Simulation summary

Crystal, Space group, System, Functional, Volume per atom [Å³ per atom], measured
VMo₃WC₅, "Amm2, no. 38", +1% uniaxial strain along [001], r2SCAN meta-GGA, 10.2, -
spinel Ga₂ZnO₄, -, +0.8% uniaxial strain along [001], HSE06 hybrid DFT, 10.4, -
stibnite-type Bi₂S₃, -, at 4 GPa, PET-MAD-S 1.6+D3(BJ) (machine-learned potential), 22.8, Bi2S3 (Pnma) at ambient pressure: volume 25.35 Å³/atom (diffraction)
inverse Heusler CoFe₂Ge, -, -1% biaxial strain in the (110) plane, DFT (PBEsol), 11.0, -
TiSn₃SSe₇, "Cm, no. 8", -, r2SCAN+rVV10, 25.2, -
In2Zn2O5, P-3m1, -, r2SCAN+rVV10, 11.8, -
layered LiNiO2, R-3m, at 8 GPa, r2SCAN meta-GGA, 7.9, -
InSb₂Se₄, "Cm, no. 8", Cm order, rev-vdW-DF2, 26.6, -
Zn₃BN₃, "P4/mmm, no. 123", -, OFR2, 10.4, -
RhZrP, "Pnma, no. 62", -, r2SCAN meta-GGA, 15.3, -
Ni₃CaSi₂, "P6/mmm, no. 191", -, r2SCAN meta-GGA, 13.8, -
NiInLi₂F₈, "Cmmm, no. 65", at 6 GPa, HSE06 hybrid DFT, 10.4, -
TlIBr₆, "R-3m, no. 166", -, r2SCAN meta-GGA, 39.6, -
Rh₁₀SiGe₅, "Pm, no. 6", -, PET-OMAD-S (machine-learned potential), 13.7, -
Cu2Ga4S6IBr, P1, at 4.5 GPa, CHGNet 0.3.0 (machine-learned potential), 20.6, -
Al₆GaIn₃As₆Sb₄, "C2, no. 5", +1% uniaxial strain along [100], PET-OMAD-S (machine-learned potential), 27.0, -
BiZnSrF, "P4/nmm, no. 129", +1.5% biaxial strain in the (001) plane, HSE06 hybrid DFT, 23.4, -
β-SnS, Cmcm, -1% biaxial strain in the (010) plane, MACE-MPA-0 (machine-learned potential), 25.3, unstrained SnS (Pnma): volume 24.19 Å³/atom (diffraction)
CoIr₉Ru₂, "P4/mmm, no. 123", +1% biaxial strain in the (100) plane, DFT (PBEsol), 13.8, -
Al₅Rh, "P4/mmm, no. 123", -, r2SCAN meta-GGA, 15.2, -
Cr₅CuSe₈, "F-43m, no. 216", -, PET-OMat-S (machine-learned potential), 20.8, -
anatase-type SnO2, I41/amd, -, SevenNet-l3i5 (machine-learned potential), 14.2, SnO2 (P42/mnm): volume 11.92 Å³/atom (diffraction)
SnPt₆Ti, "P4/mmm, no. 123", -, PET-OMat-S (machine-learned potential), 16.0, -
InTi₄C₂O, "P-6m2, no. 187", -, DFT (PBEsol), 12.1, -